Calculated properties

Fe<sub>2</sub>Ga<sub>3</sub>Mn<sub>4</sub> (space group I4/mmm) was studied in DFT (r2SCAN), where its enthalpy of formation equals -0.10 eV per atom.

Mn<sub>3</sub>Nb<sub>6</sub>O<sub>11</sub> (space group P-3m1) was studied in hybrid DFT (HSE06), where its ω<sub>max</sub>(Γ) in HSE06 without LO-TO splitting equals 704 cm-1.

Within DFT (r2SCAN), AuPt<sub>2</sub>Zn<sub>4</sub> (space group Cmmm) is found to have an enthalpy of formation of -0.46 eV per atom.

Co<sub>2</sub>NZr<sub>4</sub> (space group Fd-3m) was studied in DFT (r2SCAN), where its maximum magnetic moment on an individual atom equals 1.32 μB, its μ<sub>0M</sub> equals 0.00 T, its absolute value of the spin polarization at E<sub>F</sub> equals 0.00 % and its lowest energy among non-FM spin configurations, referenced to FM equals -48 meV per magnetic atom.

Ba<sub>2</sub>NaO (space group Cmme) was studied in r²SCAN, for the best-conducting or the mean polarisation, where its energy of the first plasmon for the polarisation of highest conductivity or averaged over polarisations equals 3.09 eV.

Measurements on Fe2Ta (P63/mmc) find a Young's modulus of 282 GPa (nanoindentation). Fe<sub>2</sub>Ta (space group P6<sub>3</sub>/mmc) was studied in DFT (r2SCAN), where its shear modulus equals 103 GPa and its modulus of elasticity equals 264 GPa.

Experimentally, Fe3P (I-4) has a bulk modulus of 159 GPa (tetragonal schreibersite, powder, 300 K, synchrotron X-ray diffraction in diamond anvil cell). triiron phosphide (space group I-4) was studied in DFT (r2SCAN), where its K<sub>0</sub> equals 178 GPa.

Within an optimally tuned hybrid with spin-orbit coupling, LaAuO3 (space group Pbcm) is found to have a calculated band gap E<sub>g</sub> of 3.76 eV.

AgInSe<sub>4</sub>Si (space group I-4) was studied in r²SCAN+rVV10, where its mean atomic volume equals 25.4 Å3/atom.

Ga<sub>2</sub>Mn<sub>5</sub>Si (space group I4/mmm) was studied in DFT (r2SCAN), where its enthalpy of formation equals -0.21 eV per atom.

Within hybrid DFT (HSE06), Ca<sub>2</sub>FeNbO<sub>6</sub> (space group P2<sub>1</sub>/c) is found to have a phonon mean free path at which the normalized cumulative κ<sub>L</sub> reaches 0.5 (BTE with HSE06, T = 300 K) of 21.6 nm and a four-phonon scattering fraction for heat-carrying phonons at room temperature (BTE, HSE06) of 8.4 %.

La<sub>3</sub>O<sub>3</sub>Se (space group R-3) was studied in DFT (r2SCAN), where its static dielectric constant equals 19.6.

Within DFT (r2SCAN), B<sub>4</sub>Ti<sub>3</sub>Zn (space group Pmmm) is found to have a ρ of 5.17 g/cm³, a decomposition energy (negative if stable) of 14 meV/atom, a cohesive energy per atom of 5.93 eV per atom and a density of states at the Fermi level of 0.18 per eV per atom.

Within r²SCAN+rVV10, the (131) surface of Cs2Hf3Se6 (space group C2/m) is found to have a work function φ of 2.72 eV.

Within DFT (r2SCAN), Ba4Nb3O10 (space group I4/mmm) is found to have a ρ of 6.54 g/cm³, a decomposition energy (negative if stable) of 0 meV/atom, a cohesive energy per atom of 6.37 eV per atom and a density of states at the Fermi level of 0.26 per eV per atom.

The (100) surface of La2Pd4GaGe3 (space group P-4m2) was studied in DFT (r2SCAN), where its γ<sub>surf</sub> equals 1.20 J/m².